Calculated properties

Within DFT-LDA, BaPbSO6 (P312) (on the lattice of RaPbSO6) (remark: without LO-TO splitting) is found to have a highest phonon wavenumber at q = 0 (without LO–TO splitting) of 696 cm-1.

SrRhGa (P4/nmm) was studied in DFT (PBEsol) (remark: without LO-TO splitting), where its highest phonon wavenumber at q = 0 (without LO–TO splitting) equals 234 cm-1.

K3ZnF6 (P-1) (+3% biaxial strain in the (001) plane, other dimensions held) was studied in PET-MAD-S 1.6 (machine-learned potential) (remark: without LO-TO splitting), where its highest phonon wavenumber at q = 0 (without LO–TO splitting) equals 449 cm-1.

Within PET-OMAD-S (machine-learned potential), ordered In0.25Al0.75As0.5Sb0.5 (R3m) (at 1.5 GPa) (remark: without LO-TO splitting) is found to have a highest phonon wavenumber at q = 0 (without LO–TO splitting) of 359 cm-1.

Within MACE-MPA-0 (machine-learned potential), L12 ZrPt3 (Pm-3m) (remark: without LO-TO splitting) is found to have a highest phonon wavenumber at q = 0 (without LO–TO splitting) of 185 cm-1.

HgCd3O4 (Pmmm) (-1.5% uniaxial strain along [010]) was studied in DFT (PBEsol) (remark: without LO-TO splitting), where its highest phonon wavenumber at q = 0 (without LO–TO splitting) equals 397 cm-1.

chalcopyrite CuAlTe2 was studied in r2SCAN meta-GGA (remark: without LO-TO splitting), where its highest phonon wavenumber at q = 0 (without LO–TO splitting) equals 319 cm-1.

FrK2F3 (P-3m1) (-1.2% strain applied along the [0001] axis) was studied in DFT (PBEsol) (remark: without LO-TO splitting), where its highest phonon wavenumber at q = 0 (without LO–TO splitting) equals 267 cm-1.

Within r2SCAN meta-GGA, spinel CdIn2O4 (+0.5% strain applied along the [001] axis) (remark: without LO-TO splitting) is found to have a highest phonon wavenumber at q = 0 (without LO–TO splitting) of 601 cm-1.

A15 W ((110) in-plane biaxial strain of -2.4%) was studied in DFT (PBEsol) (remark: without LO-TO splitting), where its highest phonon wavenumber at q = 0 (without LO–TO splitting) equals 280 cm-1.

Co2HfGa (P4/mmm) ((001) in-plane biaxial strain of +1.5%) was studied in HSE06 hybrid DFT (remark: without LO-TO splitting), where its highest phonon wavenumber at q = 0 (without LO–TO splitting) equals 232 cm-1.

Within DFT (PBEsol), ordered In0.75Ga0.25Sb (I-42m) (remark: without LO-TO splitting) is found to have a highest phonon wavenumber at q = 0 (without LO–TO splitting) of 203 cm-1.

Within SevenNet-l3i5 (machine-learned potential), Sc3Se2P2 (C2/m) (remark: without LO-TO splitting) is found to have a highest phonon wavenumber at q = 0 (without LO–TO splitting) of 322 cm-1.

kesterite Cu2ZnGeS4 (I-4) (-1.5% biaxial strain in the (110) plane) was studied in r2SCAN meta-GGA (remark: without LO-TO splitting), where its highest phonon wavenumber at q = 0 (without LO–TO splitting) equals 378 cm-1.

MgFeF6 (R-3) (+2.4% biaxial strain in the (0001) plane) was studied in DFT (PBEsol) (remark: without LO-TO splitting), where its highest phonon wavenumber at q = 0 (without LO–TO splitting) equals 617 cm-1.

CaLaNi (Cmcm) was studied in HSE06 hybrid DFT (remark: without LO-TO splitting), where its highest phonon wavenumber at q = 0 (without LO–TO splitting) equals 161 cm-1.

ordered Sr0.5Ca0.5GeTe0.5S1.5 (Pm) was studied in r2SCAN meta-GGA (remark: without LO-TO splitting), where its highest phonon wavenumber at q = 0 (without LO–TO splitting) equals 289 cm-1.

Within DFT (PBEsol), BiSbGeO5 (Cm) (remark: without LO-TO splitting) is found to have a highest phonon wavenumber at q = 0 (without LO–TO splitting) of 839 cm-1.

Al2TaAsO8 (Cmmm) was studied in r2SCAN meta-GGA (remark: without LO-TO splitting), where its highest phonon wavenumber at q = 0 (without LO–TO splitting) equals 905 cm-1.

SrNi2Si2 (I4/mmm) was studied in HSE12s (remark: without LO-TO splitting), where its highest phonon wavenumber at q = 0 (without LO–TO splitting) equals 347 cm-1.

ordered In0.5Ga0.5S (R3m) (-0.5% strain applied along the [0001] axis) was studied in PET-OMat-S+D3(BJ) (machine-learned potential) (remark: without LO-TO splitting), where its highest phonon wavenumber at q = 0 (without LO–TO splitting) equals 330 cm-1.

Zr2Zn (I4/mmm) was studied in HSE06 hybrid DFT (remark: without LO-TO splitting), where its highest phonon wavenumber at q = 0 (without LO–TO splitting) equals 205 cm-1.

Within MACE-MPA-0 (machine-learned potential), Sc4In2N (I4/mmm) (remark: without LO-TO splitting) is found to have a highest phonon wavenumber at q = 0 (without LO–TO splitting) of 404 cm-1.

Within DFT (PBEsol), CsAuSe3 (C2/c) (remark: without LO-TO splitting) is found to have a highest phonon wavenumber at q = 0 (without LO–TO splitting) of 236 cm-1. Measurements on it find a highest zone-centre phonon of 243 cm⁻¹ (powder, far-IR absorption).

Within r2SCAN meta-GGA, IrCoNi2Si2 (P4mm) (in the unit cell of IrPdNi2Si2) (remark: without LO-TO splitting) is found to have a highest phonon wavenumber at q = 0 (without LO–TO splitting) of 445 cm-1.

Within r2SCAN meta-GGA, YSc2In2N5 (R-3m) (remark: without LO-TO splitting) is found to have a highest phonon wavenumber at q = 0 (without LO–TO splitting) of 619 cm-1.

Within SevenNet-0 (machine-learned potential), Hf4Si3Ge (Pm) (on the lattice of Pt4Si3Ge) (remark: without LO-TO splitting) is found to have a highest phonon wavenumber at q = 0 (without LO–TO splitting) of 463 cm-1.

TaTi2Mo5 (I4/mmm) was studied in DFT (PBEsol) (remark: without LO-TO splitting), where its highest phonon wavenumber at q = 0 (without LO–TO splitting) equals 298 cm-1.

Within SevenNet-0 (machine-learned potential), AlSiO3 (P-31m) (remark: without LO-TO splitting) is found to have a highest phonon wavenumber at q = 0 (without LO–TO splitting) of 824 cm-1.

ZrPt8 (I4/mmm) was studied in r2SCAN meta-GGA (remark: without LO-TO splitting), where its highest phonon wavenumber at q = 0 (without LO–TO splitting) equals 206 cm-1.

Within DFT (PBEsol), Ba3Cu2Cd2As4 (P-3m1) (remark: without LO-TO splitting) is found to have a highest phonon wavenumber at q = 0 (without LO–TO splitting) of 181 cm-1.

CsCaH2F (P4/mmm) was studied in r2SCAN+D3(BJ)-ATM (remark: without LO-TO splitting), where its highest phonon wavenumber at q = 0 (without LO–TO splitting) equals 1053 cm-1.